First-principles data

Q: What does rev-vdW-DF2 give for OsInO4 (P21/c)?
A: The near-Fermi-level density of states (DOS, window half-width ≈ 0.4 eV) is 0.586 states/eV per atom, the spin polarization near the Fermi level is -3.77 % and the highest spin magnetic moment among all atomic sites is 0.309 Bohr magnetons.

Task: estimate the rVV10 result for Tl2Ga2Se3Te (R3m) (+0.8% biaxial strain in the (0001) plane).
Answer: strain energy per atom 0.780 meV per atom and ⟨σ_∥⟩ (tension positive) 0.506 GPa

Task: estimate the MACE-MPA-0 (machine-learned potential) result for Rh3Pd3Zn3InGa2 (Cmm2) (at 2 GPa) (remark: without LO-TO splitting).
Answer: highest Γ-point phonon frequency 221 cm-1

Q: What does LDA give for Ti2ZrZn (P4mm)?
A: The ΔE_f is -0.12 eV per atom.

Task: estimate the r2SCAN result for Na3LaAc2Te6 (C2/m) (remark: doubtful).
Answer: electron effective mass m* 0.48 m_0

Q: What does r2SCAN give for tetra-auricupride (AuCu) (under uniaxial strain of -1% in the [100] direction) (remark: without LO-TO splitting)?
A: The highest Γ-point phonon frequency is 192 cm-1.

Task: estimate the r²SCAN+D3(BJ) result for BiAs2PS6 (Pm).
Answer: maximum phonon frequency at Γ (simulation cell) 498.1 cm-1

Q: What does PBEsol give for LaHfSbO6 (P312) (remark: without LO-TO splitting)?
A: The highest Γ-point phonon frequency is 643 cm-1.

Task: estimate the PBEsol result for Ag2ZnSiSe2S2 (Pc).
Answer: arithmetic mean of the Voigt and Reuss shear moduli 20.06 GPa, polycrystalline Young's modulus (Hill) 54.58 GPa, maximum phonon frequency at Γ (simulation cell) 489.3 cm-1, energy of mixing ΔE_mix (reference states: Ag2ZnSiS4 and Ag2ZnSiSe4, both in space group Pmn21) 1.661 meV per atom, polycrystalline Poisson's ratio ν (Hill average) 0.361 and polycrystalline P-wave velocity 4.260 km s⁻¹

Task: estimate the CHGNet 0.3.0 (machine-learned potential) result for In2O3 (indium oxide) (Pbcn) (under uniaxial strain of +1.5% in the [010] direction).
Answer: cell volume per atom 12.9 Å³ per atom
When unstrained In2O3 (R-3c) is measured, the volume is 12.61 Å³/atom (diffraction).

Q: What does r2SCAN give for RbMgH2F (P4/mmm) (remark: without LO-TO splitting)?
A: The highest Γ-point phonon frequency is 1087 cm-1.

Task: estimate the PET-OMAD-S (machine-learned potential) result for TiV2Rh9 (P-3m1).
Answer: cell volume per atom 13.4 Å³ per atom